Simulation summary

When n-type carriers in rhombohedral ScWN3 (scandium tungsten nitride) in R3c, No. 161 is calculated with HSE06 with spin–orbit coupling, the thermopower at 900 K for a doping level of 1e+18 cm⁻³ is -701 μV/K, the thermopower at 900 K for a doping level of 1e+19 cm⁻³ is -503 μV/K, the thermopower at 900 K for a doping level of 1e+20 cm⁻³ is -309 μV/K and the thermopower at 900 K for a doping level of 1e+21 cm⁻³ is -147 μV/K.

We ran r²SCAN+U on Mg30MnFeO32 in Pmmm (at 600 K) and found that its lattice contribution to the thermal conductivity parallel to a is 14 W/mK, its lattice thermal conductivity along the b axis is 14 W/mK and its lattice thermal conductivity along the c axis is 13 W/mK.

When cubic AuInCr4S8 (gold indium chromium sulfide) in F-43m, No. 216 (evaluated at temperature T = 600 K) is calculated with r²SCAN, the lattice contribution to the thermal conductivity is 1.6 W/mK, the kL (no isotope scattering) is 1.6 W/mK, the κ_lat (grain size 100 nm) is 1.3 W/mK, the thermal diffusivity of the lattice is 0.77 mm²/s, the CV/V is 2.11 MJ/(m³ K) and the specific-heat-weighted anharmonic phonon linewidth in percent of frequency is 4.4.

We ran r²SCAN+rVV10 on monoclinic La4N2Te3 in C2/m, No. 12 and found that its vibrational free energy F_vib at T = 50 K is 31 meV atom⁻¹, its vibrational free energy F_vib at T = 100 K is 25 meV atom⁻¹, its vibrational free energy F_vib at T = 200 K is 1 meV atom⁻¹, its vibrational free energy F_vib at T = 298 K is -33 meV atom⁻¹, its vibrational free energy F_vib at T = 600 K is -180 meV atom⁻¹ and its vibrational free energy F_vib at T = 1000 K is -433 meV atom⁻¹.

We ran r²SCAN with spin–orbit coupling on electrons in K3AuGe4 in Pmmn (remark: The undoped crystal's own electrons and holes change the coefficient by 10 μV/K or more up to 10¹⁹ per cm³ at 900 K, and the second set's often at heavier doping and lower temperature too. Those values hang on the gap, and on giving electrons and holes the same relaxation time. r2SCAN usually makes a gap too narrow. HSE06 gives these bands a gap of 1.13 eV) and found that its maximum power factor divided by relaxation time at room temperature is 10 ×10¹⁰ W/(m K² s), its maximum power factor divided by relaxation time at 600 K is 26 ×10¹⁰ W/(m K² s) and its maximum power factor divided by relaxation time at 900 K is 39 ×10¹⁰ W/(m K² s).

When cubic ZrTi3N4 (zirconium titanium nitride) in Pm-3m, No. 221 (evaluated at temperature T = 600 K) is calculated with r²SCAN, the cubic anharmonic force as a percentage of the harmonic force at classical thermal displacements is 16, the 100 × τ_4ph⁻¹/τ_total⁻¹ for heat-carrying modes is 20 and the percentage contribution of tunneling to thermal conductivity is 5.

We ran r²SCAN+U and HSE06 on trigonal AgNiGaF6 (silver nickel gallium fluoride) in P-31c, No. 163 and found that its high-frequency dielectric constant ε∞ is 2.26, its phonon contribution to the static permittivity is 3.18, its real part of the refractive index is 1.50, its birefringence Δn is 0.033, its reflectance R (hν < Eg) is 0.040 and its electronic polarizability volume is 8.57 Å³ per formula unit.

We ran r²SCAN on Ba2GeSi3O10 in P21 and found that its maximum thickness-shear electromechanical coupling coefficient k² is 0.0 %, its maximum e31,f of a clamped film is 0.04 C/m2 and its highest piezoelectric harvester figure of merit is 0.03 GPa.

We ran r²SCAN with spin–orbit coupling on tetragonal CaBi2O6 (calcium bismuth oxide) in P42/mnm, No. 136 (remark: The undoped crystal's own electrons and holes change the coefficient by 10 μV/K or more up to 10¹⁹ per cm³ at 300 K, up to 10²⁰ at 600 K and up to 10²¹ at 900 K, and the second set's often at heavier doping and lower temperature too. Those values, of which some even have their sign reversed, hang on the gap, and on giving electrons and holes the same relaxation time. r2SCAN usually makes a gap too narrow. HSE06 gives these bands a gap of 0.99 eV) and found that its number density of carriers of each sign without doping at room temperature is 1.5e+18 per cm³, its number density of carriers of each sign without doping at 600 K is 1.3e+19 per cm³ and its number density of carriers of each sign without doping at 900 K is 3.7e+19 per cm³.

When cubic cesium potassium antimonide is calculated with r²SCAN+rVV10 and r²SCAN, the frequency ω of the strongest infrared-active mode is 105 cm-1, the IR intensity of the most intense mode is 223 km/mol, the total infrared absorption intensity is 367 km/mol and the wavenumber of the highest-lying longitudinal polar phonon is 126 cm-1.

When AsSeS in P21 is calculated with r²SCAN+rVV10, the mean on-site force constant Φii of As is 163 N/m, the mean on-site force constant Φii of Se is 126 N/m and the mean on-site force constant Φii of S is 119 N/m.

We ran r²SCAN+U on rhombohedral CaMnO3 (calcium manganite) in R-3, No. 148 and found that its rms displacement of Ca along c at 298 K is 0.082 Å, its root mean square atomic displacement (Ca, ⊥ c, 298 K) is 0.085 Å, its rms displacement of Mn along c at 298 K is 0.062 Å, its root mean square atomic displacement (Mn, ⊥ c, 298 K) is 0.060 Å, its rms displacement of O along c at 298 K is 0.082 Å and its root mean square atomic displacement (O, ⊥ c, 298 K) is 0.084 Å.

We ran r²SCAN on YAB (YAB) and found that its relative change in cell parameter a (%) for a relative volume change of 1% is 0.23 and its percent change in lattice parameter c per 1% change in volume is 0.55.

When Hf2Pt2InBi in I-42d (at 600 K) is calculated with r²SCAN, the lattice contribution to the thermal conductivity parallel to a is 4.3 W/mK, the lattice thermal conductivity along the b axis is 4.3 W/mK and the lattice thermal conductivity along the c axis is 4.0 W/mK.

We ran r²SCAN with spin–orbit coupling on holes in Sb16Se21S3 in P-1 (remark: The undoped crystal's own electrons and holes change the coefficient by 10 μV/K or more up to 10¹⁸ per cm³ at 900 K, and the second set's often at heavier doping and lower temperature too. Those values hang on the gap, and on giving electrons and holes the same relaxation time. r2SCAN usually makes a gap too narrow) and found that its thermopower at 600 K for a doping level of 1e+18 cm⁻³ is 644 μV/K, its thermopower at 600 K for a doping level of 1e+19 cm⁻³ is 446 μV/K, its thermopower at 600 K for a doping level of 1e+20 cm⁻³ is 248 μV/K and its thermopower at 600 K for a doping level of 1e+21 cm⁻³ is 61 μV/K.

When monoclinic MgZn2O3 (magnesium zinc oxide) in Cc, No. 9 is calculated with r²SCAN, the band gap energy Eg at room temperature (r2SCAN) is 1.63 eV. When MgZn2O3 (alloy, P63mc) is measured, the band gap is 3.99 eV (film, optical transmission).